DFT results

Within DFT-PBEsol, tetragonal ordered TiFe2Sn0.5Si0.5 [P4/mmm, No. 123] (compare: mixture) is found to have a volume V from the PBE functional revised for solids (PBEsol) of 12.19 Å3/atom, a PBEsol formation enthalpy ΔHf at 0 K of -0.518 eV atom⁻¹ and a largest magnetic moment on any atom in GGA-PBEsol of 0.00 Bohr magnetons.
Within DFT-PBEsol, Ho14Si4As13 [P-3m1] (compare: mixture) (remark: 4f levels left out) is found to have a volume V from the PBE functional revised for solids (PBEsol) of 22.54 Å3/atom and a PBEsol formation enthalpy ΔHf at 0 K of -1.344 eV atom⁻¹.
Within DFT-PBEsol, Ti2Ni-type CoHf2 (compare: mixture) is found to have a volume V from the PBE functional revised for solids (PBEsol) of 17.43 Å3/atom and a PBEsol formation enthalpy ΔHf at 0 K of -0.285 eV atom⁻¹.
hexagonal Ni2SbZr [P6_3/mmc, No. 194] (compare: mixture) was studied in DFT-PBEsol, where its volume V from the PBE functional revised for solids (PBEsol) equals 15.50 Å3/atom and its PBEsol formation enthalpy ΔHf at 0 K equals -0.616 eV atom⁻¹.
Within DFT-PBEsol, rhombohedral CaS2Sc [R-3m, No. 166] (compare: mixture) is found to have a volume V from the PBE functional revised for solids (PBEsol) of 19.24 Å3/atom and a PBEsol formation enthalpy ΔHf at 0 K of -2.082 eV atom⁻¹.
rhombohedral Au2C3Ta6 [R-3m, No. 166] (compare: mixture) was studied in DFT-PBEsol, where its volume V from the PBE functional revised for solids (PBEsol) equals 14.27 Å3/atom and its PBEsol formation enthalpy ΔHf at 0 K equals -0.537 eV atom⁻¹.
cubic Mn2TiW [Fm-3m, No. 225] (compare: elements) was studied in DFT-PBEsol, where its volume V from the PBE functional revised for solids (PBEsol) equals 12.78 Å3/atom and its PBEsol formation enthalpy ΔHf at 0 K equals -0.230 eV atom⁻¹.
Within DFT-PBEsol, trigonal Ba5O15Pa4 [P-3c1, No. 165] (compare: mixture) is found to have a volume V from the PBE functional revised for solids (PBEsol) of 16.84 Å3/atom and a PBEsol formation enthalpy ΔHf at 0 K of -3.382 eV atom⁻¹.
Within DFT-PBEsol, tetragonal O24PtSn8Sr7 [P4mm, No. 99] (compare: mixture) is found to have a volume V from the PBE functional revised for solids (PBEsol) of 13.39 Å3/atom and a PBEsol formation enthalpy ΔHf at 0 K of -2.123 eV atom⁻¹.
monoclinic C32Ti31Tm [C2/m, No. 12] (compare: mixture) was studied in DFT-PBEsol (remark: 4f levels left out), where its volume V from the PBE functional revised for solids (PBEsol) equals 10.02 Å3/atom and its PBEsol formation enthalpy ΔHf at 0 K equals -0.869 eV atom⁻¹.
monoclinic Al13O20 [C2/m, No. 12] (compare: mixture) was studied in DFT-PBEsol, where its volume V from the PBE functional revised for solids (PBEsol) equals 9.65 Å3/atom, its PBEsol formation enthalpy ΔHf at 0 K equals -2.981 eV atom⁻¹ and its largest magnetic moment on any atom in GGA-PBEsol equals 0.21 Bohr magnetons.
monoclinic Au22Be15Ir10 [P2/m, No. 10] (compare: mixture) was studied in DFT-PBEsol, where its volume V from the PBE functional revised for solids (PBEsol) equals 13.56 Å3/atom and its PBEsol formation enthalpy ΔHf at 0 K equals -0.311 eV atom⁻¹.
Within DFT-PBEsol, lonsdaleite Si (compare: elements) is found to have a volume V from the PBE functional revised for solids (PBEsol) of 20.03 Å3/atom and a PBEsol formation enthalpy ΔHf at 0 K of 0.010 eV atom⁻¹. In experiments on Si (Fd-3m), the volume is 20.02 Å³/atom (diffraction).
Within DFT-PBEsol, rhombohedral As4Cs2Sc5Te6Th3 [R-3m, No. 166] (compare: mixture) is found to have a volume V from the PBE functional revised for solids (PBEsol) of 28.25 Å3/atom and a PBEsol formation enthalpy ΔHf at 0 K of -1.293 eV atom⁻¹.
Within DFT-PBEsol, cubic GaMgNi2 [Fm-3m, No. 225] (compare: mixture) is found to have a volume V from the PBE functional revised for solids (PBEsol) of 12.45 Å3/atom and a PBEsol formation enthalpy ΔHf at 0 K of -0.333 eV atom⁻¹.
hexagonal FePd2Sc6 [P-62m, No. 189] (compare: mixture) was studied in DFT-PBEsol, where its volume V from the PBE functional revised for solids (PBEsol) equals 19.17 Å3/atom, its PBEsol formation enthalpy ΔHf at 0 K equals -0.431 eV atom⁻¹ and its largest magnetic moment on any atom in GGA-PBEsol equals 0.00 Bohr magnetons.
trigonal C3S2V4 [P-3m1, No. 164] (compare: mixture) was studied in DFT-PBEsol, where its volume V from the PBE functional revised for solids (PBEsol) equals 11.45 Å3/atom and its PBEsol formation enthalpy ΔHf at 0 K equals -0.689 eV atom⁻¹.
L10 NiPt [P4/mmm, No. 123] (compare: elements) was studied in DFT-PBEsol, where its volume V from the PBE functional revised for solids (PBEsol) equals 12.84 Å3/atom, its PBEsol formation enthalpy ΔHf at 0 K equals -0.087 eV atom⁻¹ and its largest magnetic moment on any atom in GGA-PBEsol equals 0.70 Bohr magnetons. As measured, Pt0.5Ni0.5 (alloy, Fm-3m) has a formation enthalpy of -9.264 kJ/mol (298 K, solid solution, from solid Pt and Ni).
tetragonal As4Ga2GeZn [I-4, No. 82] (compare: mixture) was studied in DFT-PBEsol, where its volume V from the PBE functional revised for solids (PBEsol) equals 22.51 Å3/atom and its PBEsol formation enthalpy ΔHf at 0 K equals -0.217 eV atom⁻¹.
Within DFT-PBEsol, Sc2Ni [Fd-3m] (compare: structure) is found to have a volume V from the PBE functional revised for solids (PBEsol) of 17.72 Å3/atom and a PBEsol formation enthalpy ΔHf at 0 K of -0.356 eV atom⁻¹.
hexagonal CN3Ta4 [P6_3/mmc, No. 194] (compare: mixture) was studied in DFT-PBEsol, where its volume V from the PBE functional revised for solids (PBEsol) equals 10.69 Å3/atom and its PBEsol formation enthalpy ΔHf at 0 K equals -1.146 eV atom⁻¹.
δ-HfN (compare: structure) was studied in DFT-PBEsol, where its volume V from the PBE functional revised for solids (PBEsol) equals 11.40 Å3/atom and its PBEsol formation enthalpy ΔHf at 0 K equals -1.875 eV atom⁻¹. In the lab, it shows a volume of 11.53 Å³/atom (diffraction) and a formation enthalpy of -88.2 kcal/mol (B1, 298 K).
BeSiP2 [I-42d] (compare: mixture) was studied in DFT-PBEsol, where its volume V from the PBE functional revised for solids (PBEsol) equals 16.47 Å3/atom and its PBEsol formation enthalpy ΔHf at 0 K equals -0.387 eV atom⁻¹.
Within DFT-PBEsol, orthorhombic HgNaO4V [Imma, No. 74] (compare: mixture) is found to have a volume V from the PBE functional revised for solids (PBEsol) of 13.44 Å3/atom and a PBEsol formation enthalpy ΔHf at 0 K of -1.720 eV atom⁻¹.
Within DFT-PBEsol, Cu3VO4 [I-42m] (compare: mixture) is found to have a volume V from the PBE functional revised for solids (PBEsol) of 11.26 Å3/atom and a PBEsol formation enthalpy ΔHf at 0 K of -1.205 eV atom⁻¹.
Within DFT-PBEsol, rhombohedral ordered K0.5Li0.5Pt2Al4 [R-3m, No. 166] (compare: mixture) is found to have a volume V from the PBE functional revised for solids (PBEsol) of 18.17 Å3/atom and a PBEsol formation enthalpy ΔHf at 0 K of -0.752 eV atom⁻¹.
Within DFT-PBEsol, K2Ba5F12 [R-3m] (compare: mixture) is found to have a volume V from the PBE functional revised for solids (PBEsol) of 19.93 Å3/atom and a PBEsol formation enthalpy ΔHf at 0 K of -3.633 eV atom⁻¹.
Within DFT-PBEsol, monoclinic CaN10Ta4Ti2 [Cm, No. 8] (compare: mixture) is found to have a volume V from the PBE functional revised for solids (PBEsol) of 11.92 Å3/atom and a PBEsol formation enthalpy ΔHf at 0 K of -1.298 eV atom⁻¹.
trigonal Mg2Sc [P-3m1, No. 164] (compare: mixture) was studied in DFT-PBEsol, where its volume V from the PBE functional revised for solids (PBEsol) equals 23.08 Å3/atom, its PBEsol formation enthalpy ΔHf at 0 K equals 0.000 eV atom⁻¹ and its largest magnetic moment on any atom in GGA-PBEsol equals 0.21 Bohr magnetons.
tetragonal Hg3Rh8Sc6 [P4/mmm, No. 123] (compare: mixture) was studied in DFT-PBEsol, where its volume V from the PBE functional revised for solids (PBEsol) equals 16.83 Å3/atom and its PBEsol formation enthalpy ΔHf at 0 K equals -0.727 eV atom⁻¹.
Within DFT-PBEsol, rhombohedral CuMg2Ni3 [R-3m, No. 166] (compare: elements) is found to have a volume V from the PBE functional revised for solids (PBEsol) of 12.98 Å3/atom and a PBEsol formation enthalpy ΔHf at 0 K of -0.172 eV atom⁻¹.
Within DFT-PBEsol, PdSn [Pnma] (compare: mixture) is found to have a volume V from the PBE functional revised for solids (PBEsol) of 18.96 Å3/atom and a PBEsol formation enthalpy ΔHf at 0 K of -0.566 eV atom⁻¹. Experimentally, it has a volume of 18.74 Å³/atom (diffraction).